First-principles data

| compound | space group | system | functional | remark | result | experiment |
|---|---|---|---|---|---|---|
| GaAl4P4As | #160 | - | HSE | - | calculated band-gap energy 2.11 eV | - |
| Pt2PbO4 | #2 | Sn substitutional on Pt (site 3 of 4), 1/8 substitution | PET-OMat-S (machine-learned potential) | - | ΔE_sub -0.94 eV | - |
| Li2ZrTeO6 | #146 | neutral antisite Zr on the Te sublattice, supercell of 40 atoms | mBJ | - | total magnetization of the cell 2 μB; highest spin magnetic moment among all atomic sites 0.529 μB | - |
| NiCu3Al4 | P4/mmm | - | LDA | - | near-Fermi-level density of states (DOS, window half-width ≈ 0.4 eV) 0.243 states/eV per atom | - |
| LaTiSi2 | #31 | (1 0 0) surface, slab thickness = 3.7 Å | GGA-PBEsol | - | electron work function 3.09 eV | - |
| TaTi3Si4 | #47 | neutral missing Si atom (site 2 of 2), 32-atom supercell, referenced to the pure elements | GGA-PBE | - | E_form 2.00 eV | - |
| In2AlAs3 | #156 | Ge substitutional on As (site 5 of 6), 1/24 substitution | r²SCAN | doubtful: the moment doesn't fit the electron count, so bands are partly filled on this k-mesh | total magnetization of the cell 0.556 μB; highest spin magnetic moment among all atomic sites 0.089 μB | - |
| Ge2SSe | Pmc21 | sheet, 1 layer | LDA | - | ionization potential (IP) 4.64 eV | Ge2SSe (alloy, Pnma): ionisation energy = 5.6 eV (XPS) |
| ordered Cd0.75Hg0.25S | #156 | neutral antisite Hg on the Cd sublattice (site 3 of 3), 32-atom supercell, referenced to the pure elements | MACE-MPA-0 (machine-learned potential) | - | E_form 1.05 eV | - |
| InGa3AlN5 | #8 | neutral Al self-interstitial, 30-atom supercell, referenced to the pure elements | GGA-PBE | - | E_form 5.00 eV | - |
| Zn3CdS2Se2 | #6 | - | GGA-PBE | doubtful | low-frequency dielectric constant 10.9 | - |
| H3OF | #62 | atomically thin sheet, layer count 1 | HSE06@PBE | - | calculated minimum direct energy gap 9.200 eV | - |
| monoclinic hafnium oxide | #14 | (0 0 1) surface, slab thickness = 5.2 Å | HSE06@PBE | - | ionization potential (IP) 8.33 eV | - |
| Re2Al | #139 | neutral missing Al atom, supercell of 27 atoms | GGA-PBEsol | - | average outward breathing displacement of the defect's nearest neighbours -0.013 Å; maximum host-atom displacement 0.068 Å | - |
| In2AuSb3 | #44 | (0 1 0) surface, slab thickness = 7.0 Å | r²SCAN+rVV10 | - | electron work function 4.95 eV | - |
| lutetium scandate | #156 | (11-20) surface, slab thickness = 5.1 Å | GGA-PBE | - | calculated band-gap energy 2.62 eV | - |
| hR3-calcium disilicide | - | Ni substitutional on Si, doped at 1 in 32, biaxially strained by -1.2% in the (0001) plane | GGA-PBEsol | - | a 3.764 Å; lattice parameter c 15.70 Å; avg. dopant–NN distance (3 neighbors) 2.245 Å; relative variation of the volume per atom -0.315 % | - |
| La2Au6SnSiAl2 | C2/m | - | PET-OMAD-S (machine-learned potential) | doubtful: the cell and its end members may not have kept one structure | LaAu3SiAl–LaAu3SnAl mixing energy (P2/m endmembers as reference) 13.78 meV per atom | - |
| TlGaSe2 | I4/mcm | (100) surface, 11.7 Å film | GGA-PBEsol | doubtful: it includes the strain energy of another functional's geometry | surface energy γ 0.25 J/m2 | - |
| wurtzite CdS | P63mc | (10-10) surface, 14.3 Å film | GGA-PBE | - | calculated band-gap energy 1.44 eV | bulk CdS (P63mc): band gap = 2.42 eV |
| LiMgH3 | #161 | - | GGA-PBEsol | - | V/N 9.2 Å^3/atom | - |
| GST124 | #166 | (10-11) surface, slab thickness = 7.3 Å | GGA-PBEsol | - | near-Fermi-level density of states (DOS, window half-width ≈ 0.2 eV) 0.504 states/eV per atom | - |
| SnSiC2 | I-42d | (110) surface, 6.7 Å film | GGA-PBE | - | average nearest-neighbour interatomic distance 1.914 Å; slab thickness d between the centres of the outermost atoms 5.465 Å; minimum nearest-neighbour distance 1.801 Å | - |
| CoNiSi4 | #166 | Pt substitutional on Ni, 1/4 substitution | GGA-PBEsol | - | near-Fermi-level density of states (DOS, window half-width ≈ 0.4 eV) 0.202 states/eV per atom | - |